{"compound": "Ti10Ga3As3", "space_group": "P-62m", "method": "r2SCAN", "E_f [eV/atom]": -0.76}
{"compound": "Sc3Ni2Zn9", "space_group": "Immm", "method": "r2SCAN", "E_f [eV/atom]": -0.33}
{"compound": "LaCoN3", "space_group": "P21/c", "method": "r2SCAN", "E_f [eV/atom]": -0.47}
{"compound": "Sc2ZrO5", "space_group": "Pnma", "method": "HSE06", "E_f [eV/atom]": -3.54}
{"compound": "LiBeAs", "space_group": "P4/nmm", "method": "r2SCAN", "E_f [eV/atom]": -0.58}
{"compound": "ordered AlSb0.5P0.5", "space_group": "R3m", "method": "r2SCAN", "E_f [eV/atom]": -0.41}
{"compound": "Sr3TaAs3O", "space_group": "Pnma", "method": "r2SCAN", "E_f [eV/atom]": -1.70}
{"compound": "TiTaO4", "space_group": "I41md", "method": "r²SCAN+U", "E_f [eV/atom]": -3.24}
{"compound": "BaZn2(PO4)2", "space_group": "P21/c", "method": "HSE06", "E_f [eV/atom]": -2.44}
{"compound": "Ta5N6", "space_group": "P63/mcm", "method": "r2SCAN", "E_f [eV/atom]": -1.31}
{"compound": "RbGa3", "space_group": "I-4m2", "method": "r²SCAN+rVV10", "E_f [eV/atom]": -0.23}
{"compound": "Ba2PdO3", "space_group": "Immm", "method": "r²SCAN+rVV10", "E_f [eV/atom]": -2.26}
{"compound": "RuO2", "space_group": "I41/amd", "method": "r2SCAN", "E_f [eV/atom]": -0.97, "experiment": "RuO2 (P42/mnm): formation enthalpy -313.5 kJ/mol (298.15 K, solid-electrolyte emf with measured heat capacities)"}
{"compound": "Ba7Tl3O2", "space_group": "Cmmm", "method": "r²SCAN+rVV10", "E_f [eV/atom]": -1.27}
{"compound": "Y6OsO12", "space_group": "R-3", "method": "r2SCAN", "E_f [eV/atom]": -3.34}
{"compound": "Ba4MgSi2N6", "space_group": "Fddd", "method": "r2SCAN", "E_f [eV/atom]": -1.15}
{"compound": "NbGa3", "space_group": "I4/mmm", "method": "vdW-DF-cx", "E_f [eV/atom]": -0.34}
{"compound": "La5GaTe4", "space_group": "I4/m", "method": "PBEsol", "E_f [eV/atom]": -1.40}
{"compound": "Lu2HgO4", "space_group": "C2/m", "method": "r2SCAN", "E_f [eV/atom]": -2.85}
{"compound": "berlinite (aluminum phosphate)", "space_group": "P3121", "method": "r2SCAN", "E_f [eV/atom]": -2.87, "experiment": "formation enthalpy -1734 kJ/mol (hexagonal, 298.15 K)"}
{"compound": "ScAlSi", "space_group": "P-62m", "method": "r2SCAN", "E_f [eV/atom]": -0.57}
{"compound": "Ni24Pt5", "space_group": "I-43m", "method": "r2SCAN", "E_f [eV/atom]": 0.01}
{"compound": "PbPr2O2", "space_group": "I4/mmm", "method": "r2SCAN", "E_f [eV/atom]": -2.62}
{"compound": "BaSnS2", "space_group": "P21/c", "method": "r2SCAN", "E_f [eV/atom]": -1.51}
{"compound": "Sc2Cu3", "space_group": "I4/mmm", "method": "r2SCAN", "E_f [eV/atom]": -0.24}
{"compound": "1T-niobium ditelluride", "space_group": "P-3m1", "method": "vdW-DF-cx", "E_f [eV/atom]": -0.43}
{"compound": "Ti3SnO", "space_group": "Pm-3m", "method": "r2SCAN", "E_f [eV/atom]": -1.27}
{"compound": "PtSi3P2", "space_group": "P1", "method": "r2SCAN", "E_f [eV/atom]": -0.46}
{"compound": "NbV2C", "space_group": "P63/mmc", "method": "r2SCAN", "E_f [eV/atom]": -0.31}
{"compound": "MgIn2N2", "space_group": "R-3m", "method": "r2SCAN", "E_f [eV/atom]": -0.35}
{"compound": "Y2Hf2N3", "space_group": "R-3m", "method": "r2SCAN", "E_f [eV/atom]": -1.59}
{"compound": "Ca2N", "space_group": "R-3m", "method": "r2SCAN", "E_f [eV/atom]": -0.90}